First-principles data

We ran GFN1-xTB (tight binding) on Al<sub>2</sub>Ga<sub>5</sub>O<sub>12</sub>Y (No. 146) and found that its elastic stiffness c44 is 16.30 GPa, its ν (Hill average) is 0.400, its polycrystalline longitudinal sound velocity is 5.482 km/s, its transverse elastic wave velocity in the polycrystal is 2.237 km/s and its elastic Debye temperature θ<sub>D</sub> is 344.7 K.
We ran PBE on rhombohedral antimony (No. 166) (+2% biaxial strain parallel to (0001), zero out-of-plane strain) (remark: doubtful) and found that its density of states N(E) averaged over approximately E<sub>F</sub> ± 0.2 eV is 0.053 states/eV per atom.
When a freestanding sheet of ordered BiSbSe<sub>0.5</sub>Te<sub>2.5</sub> is calculated with HSE06 (remark: doubtful), the conduction band minimum below the vacuum level is 4.4 eV.
When Ce<sub>2</sub>O<sub>6</sub>ScY (No. 156) (external pressure of 8 GPa) is calculated with LDA (VWN), the net spin moment is 0.2 Bohr magnetons per atom.
When a sheet of HSnPO3 is calculated with LDA, the E<sub>vac</sub> − E<sub>VBM</sub> is 6.3 eV.
We ran PBEsol on L12 Pt<sub>3</sub>Ti (-0.5% equibiaxial strain in (110)) and found that its ⟨v<sub>F</sub>⟩ is 2.772 10⁵ m/s, its strain energy per atom is 1.205 meV/atom and its average in-plane normal stress (+ tensile, − compressive) is -2.491 GPa.
When Li2Fe2PAs (P4mm) (spins alternating (100) planes) is calculated with LAK, the density of states N(E) averaged over approximately E<sub>F</sub> ± 0.4 eV is 0.500 states/eV per atom and the largest atomic spin magnetic moment is 2.359 Bohr magnetons.
We ran optB86b-vdW on ZrSiC2 (Cm) (remark: doubtful) and found that its conduction-band effective mass is 1.84 m_e.
When CIn (No. 225) is calculated with PBEsol, the volume per atom is 13 A^3/atom.
When a sheet of W3MoS7Te is calculated with PBE (remark: doubtful), the conduction band minimum below the vacuum level is 3.6 eV.
We ran AM05 on MnS2 (Pnnm) (+1.5% uniaxial strain along [100]) and found that its largest atomic spin magnetic moment is 1.086 Bohr magnetons, its strain energy per atom is 2.253 meV/atom and its uniaxial tensile stress (negative in compression) is 3.778 GPa. As measured, unstrained MnS2 (pyrite, Pa-3) has an ordered moment of 5 μB (for Mn).
We ran PET-OMat-S (machine-learned potential) on L10 FePd (No. 123) and found that its elastic stiffness c44 is 96.82 GPa, its ν (Hill average) is 0.275, its polycrystalline longitudinal sound velocity is 4.957 km/s, its transverse elastic wave velocity in the polycrystal is 2.760 km/s and its elastic Debye temperature θ<sub>D</sub> is 381.7 K.
When HfTi2SiO8 (Pm) (+1.5% uniaxial strain along [010]) is calculated with LDA, the strain energy per atom is 2.605 meV/atom and the uniaxial tensile stress (negative in compression) is 5.543 GPa.
When ordered HgS<sub>0.25</sub>Se<sub>0.25</sub>Te<sub>0.5</sub> (No. 160) is calculated with PBEsol, the volume per atom is 31 A^3/atom.
When CdS<sub>3</sub>Zn<sub>2</sub> (No. 146) (-1% equibiaxial strain in (0001)) is calculated with PET-MAD-S 1.6 (machine-learned potential), the strain energy per atom is 1.749 meV/atom and the average in-plane normal stress (+ tensile, − compressive) is -1.269 GPa.
When B<sub>6</sub>Mo<sub>5</sub> (No. 65) (+1.5% equibiaxial strain in (001)) is calculated with PBEsol, the maximum distance from Mo to its first-shell neighbors is 2.550 angstrom and the strain perpendicular to the (001) plane is -1.059 %.
When CIn<sub>2</sub>S (No. 156) is calculated with LDA (remark: doubtful), the elastic stiffness c44 is 19.32 GPa, the ν (Hill average) is 0.319, the polycrystalline longitudinal sound velocity is 4.633 km/s, the transverse elastic wave velocity in the polycrystal is 2.389 km/s and the elastic Debye temperature θ<sub>D</sub> is 292.0 K.
When AsO<sub>4</sub>Ta (No. 65) is calculated with PBEsol, the maximum distance from Ta to its first-shell neighbors is 2.020 angstrom.
We ran GFN1-xTB (tight binding) on ordered Sn<sub>0.2</sub>Si<sub>0.8</sub>C (No. 44) (external pressure of 4 GPa) and found that its theoretical E<sub>gap</sub> is 1.8 eV.
When thallium indium disulfide (TlInS<sub>2</sub>) (No. 166) is calculated with PBE0@PBE, the theoretical minimum direct band gap is 2.394 eV. When TlInS2 (layered, C2/c) is measured, the smallest direct gap is 2.58 eV (10 K, absorption and reflection spectroscopy).
We ran r2SCAN+D3(BJ)-ATM on rock-salt MgS (Fm-3m) and found that its static dielectric constant ε<sub>0</sub> is 14. As measured, it has a static permittivity of 11 (rock salt).
When Ge<sub>5</sub>HfNi (No. 123) is calculated with BLYP, the density of states N(E) averaged over approximately E<sub>F</sub> ± 0.2 eV is 0.573 states/eV per atom.
We ran RPBE on BFe<sub>2</sub>Sb (No. 4) and found that its density of states N(E) averaged over approximately E<sub>F</sub> ± 0.2 eV is 0.562 states/eV per atom, its spin polarisation near the Fermi level is -43.97 % and its largest atomic spin magnetic moment is 2.483 Bohr magnetons.
We ran r2SCAN+D3(BJ) on W4S3Se5 (P3m1) and found that its cell length a is 3.248 angstrom, its c-axis lattice parameter is 25.66 angstrom, its ρ<sub>calc</sub> is 8.687 g/cc, its mean distance to the closest neighbouring atom is 2.479 angstrom, its smallest first-neighbour distance of sulfur is 2.415 angstrom and its maximum distance from S to its first-shell neighbors is 2.423 angstrom.